First-principles data

MoWSe3Te (P3m1) was studied in DFT (LDA), where its computed electronic band gap equals 0.30 eV.
Within DFT-HSE06, thallium potassium lead iodide (TlKPb2I6) (P4/mmm) is found to have a computed electronic band gap of 1.95 eV.
cadmium bismuth bromide (Cd2BiBr) (R-3m) (at 2 GPa) was studied in DFT-PBE, where its computed electronic band gap equals 0.00 eV.
Within HSE06@PBE, Al3P2As (Pmn21) is found to have a computed electronic band gap of 1.99 eV.
Within DFT-HSE06, ordered Si0.5Sn0.5 (P63mc) (+1% biaxial strain in the (0001) plane) is found to have a computed electronic band gap of 0.52 eV.
Ge3Si5 (Cmm2) (at 2 GPa) was studied in DFT-HSE06, where its computed electronic band gap equals 0.94 eV.
lead aluminum zirconium oxide (PbAl2ZrO6) (P4/mmm) was studied in HSE06@PBE, where its computed electronic band gap equals 3.21 eV.
Within PBE0, ordered Si0.25Ge0.75 (P63mc) is found to have a computed electronic band gap of 1.39 eV.
CdZnSSe (R3m) was studied in HSE06@PBE, where its computed electronic band gap equals 1.94 eV. Experiment gives Cd0.5Zn0.5S0.5Se0.5 (wurtzite, P63mc) a band gap of 2.45 eV (film, 300 K, optical transmission).
AuNa5O2S (P4/mmm) was studied in PBE0@PBE, where its computed electronic band gap equals 4.06 eV.
c-boron monoarsenide was studied in GW (G0W0@PBE), where its computed electronic band gap equals 1.78 eV. As measured, BAs (F-43m) has a band gap of 1.83 eV (zincblende, single crystal, UV-Vis transmission).
HfSiO4 (Cmmm) (-1.2% biaxial strain in the (001) plane) was studied in DFT-HSE06, where its computed electronic band gap equals 3.54 eV. Experiment gives unstrained HfSiO4 (amorphous) a band gap of 6.0 eV.
Within DFT-HSE06, WMoO6 (Pmma) is found to have a computed electronic band gap of 1.19 eV.
PIN (Amm2) (+1% biaxial strain in the (100) plane) was studied in DFT-PBE, where its computed electronic band gap equals 2.61 eV.
Mg4PbSiO8 (F-43m) (+3% biaxial strain in the (111) plane, other dimensions held) was studied in DFT-PBE, where its computed electronic band gap equals 1.57 eV.
HfO2 (P42/nmc) was studied in DFT-PBE, where its computed electronic band gap equals 4.68 eV. Experimentally, HfO2 (phase not stated) has a band gap of 5.93 eV.